Computed values

[r2SCAN+D3(BJ)] AlBr2Cl (No. 1): calculated Eg (direct) = 4.627 eV
[HSE06] Br2Pb2Te (No. 166), at the lattice parameters of Pb2SeBr2: calculated Eg (direct) = 2.315 eV
[HSE06+D3(BJ)] Sb2Se2Te (No. 160), +1% strain along the [0001] axis, no transverse cell relaxation: calculated Eg (direct) = 0.486 eV
[HSEsol] fluorite CaF2, shear strain of +2.25% between the [001] and [110] directions: calculated Eg (direct) = 9.560 eV [expt.: unstrained CaF2 (Fm-3m): smallest direct gap = 12.1 eV (far-UV reflectance)]